Within MACE-MPA-0 (machine-learned potential), body-centered cubic Na is found to have a Hill shear modulus of 2.60 GPa, a Hill Young's modulus EH of 6.97 GPa, an elastic constant C11 of 8.15 GPa, an elastic constant C12 of 6.91 GPa, an elastic constant C44 of 6.01 GPa and a Poisson's ratio (Voigt–Reuss–Hill average) of 0.341. In the lab, Na (Im-3m) shows a shear modulus of 2.53 GPa, a Young's modulus of 3.9 GPa (polycrystal, 295 K, nanoindentation), a C11 of 7 GPa (bcc, single crystal, 298 K), a C12 of 6.3 GPa, a C44 of 4.19 GPa (cubic, single crystal, 299 K) and a Poisson's ratio of 0.34.